Calculated properties

stannite Cu2HgSnSe4 (No. 121)
functional: HSE12
calculated band gap: 0.71 eV
expt.: band gap 0.17 eV (tetragonal)

tetragonal ordered In0.5Ga0.5P (No. 115), 2 + 2 superlattice
functional: HSE06 hybrid DFT
calculated band gap: 1.86 eV
expt.: In0.5Ga0.5P (alloy, F-43m): band gap 1.98 eV

Ba2CdBi2 (Cmc21)
functional: WC
remark: doubtful: the gap is so narrow that the bands may be crossed or inverted
calculated band gap: 0.08 eV

BrCl (Cm)
functional: r2SCAN+D3(BJ)
calculated band gap: 2.53 eV

wurtzite cadmium telluride (No. 186)
functional: HSE06 hybrid DFT
calculated band gap: 1.56 eV
expt.: CdTe (P63mc): band gap 1.47 eV (film, UV-Vis absorption)

orthorhombic TaMo5 (No. 65), +2% biaxial strain in the (001) plane, other dimensions held
functional: rMS-RPBEl
calculated band gap: 0.00 eV

tetragonal NaAgCdPbO4 (No. 82)
functional: HSEsol
remark: doubtful
calculated band gap: 0.94 eV

AgScMnCl6 (P312)
functional: HSE06 hybrid DFT
calculated band gap: 3.95 eV

alpha-titanium, -2.4% uniaxial strain along [1-100]
functional: vdW-DF3-opt2
calculated band gap: 0.00 eV
expt.: unstrained Ti (P63/mmc): band gap 0 eV (a metal, no gap)

monoclinic MgGa4O7 (No. 15), at 6 GPa
functional: WC
calculated band gap: 2.84 eV

orthorhombic MgSnPbTe3 (No. 44)
functional: r2SCANh
calculated band gap: 0.62 eV

tetragonal HfCu4Al3 (No. 123), on the lattice of HfIr4Al3
functional: HSE06 hybrid DFT
calculated band gap: 0.00 eV

hexagonal MgMoN2 (No. 194)
functional: DD-r2SCANH
calculated band gap: 1.25 eV

cubic ordered In0.25Al0.75P (No. 215)
functional: DD-RSH-CAM
calculated band gap: 2.43 eV

monoclinic tellurium dioxide (TeO2) (No. 5), at 3 GPa
functional: DD-r2SCANH
calculated band gap: 4.32 eV
expt.: TeO2 (amorphous) at ambient pressure: optical gap 3.37 eV

tetragonal SrRhGe3 (No. 107), at 5 GPa
functional: HSE12
calculated band gap: 0.00 eV

HfSn2PtS8 (C2/m), -3% biaxial strain in the (100) plane
functional: DD-r2SCANH+SOC
calculated band gap: 1.68 eV

cubic TiMnRhSi (No. 216)
functional: HISS
calculated band gap: 1.64 eV

tetragonal HfZrZnAg (No. 99), on the lattice of HfZrAuAg
functional: r2SCAN+SOC
calculated band gap: 0.00 eV

RuCo2Ga (Fm-3m), on the lattice of FeCo2Ga
functional: r2SCAN meta-GGA
calculated band gap: 0.00 eV

orthorhombic BeCd4SeTe4 (No. 44)
functional: r2SCAN0
calculated band gap: 2.56 eV

CsScTe2 (R-3m)
functional: rSCAN
calculated band gap: 1.14 eV

monoclinic AgAuAs2O4 (No. 6)
functional: RS-DDH
calculated band gap: 2.55 eV

LaYPt2 (Amm2), +1.6% biaxial strain in the (001) plane
functional: HSE06 hybrid DFT
calculated band gap: 0.00 eV

trigonal Al3P2Sb (No. 156), -0.8% uniaxial strain along [11-20]
functional: TPSS
calculated band gap: 0.23 eV

tetragonal perovskite potassium niobate
functional: DD-r2SCANH
calculated band gap: 3.53 eV

tetragonal InGa2AlP4 (No. 111)
functional: r2SCAN+D4
calculated band gap: 1.78 eV

rhombohedral MgCdZnS3 (No. 160), +2% uniaxial strain along [11-20], other dimensions held
functional: HSE06 hybrid DFT
calculated band gap: 2.81 eV

trigonal La2YO3 (No. 164), -1.2% biaxial strain in the (0001) plane
functional: GAM
calculated band gap: 0.00 eV

tetragonal BeZn2CdSe4 (No. 111)
functional: HISS
calculated band gap: 2.89 eV

rocksalt strontium telluride
functional: r2SCAN meta-GGA
calculated band gap: 2.15 eV
expt.: smallest direct gap 3.6 eV (optical spectroscopy)

tetragonal dihafnium nitride (Hf2N) (No. 136)
functional: HSE06 hybrid DFT
calculated band gap: 0.00 eV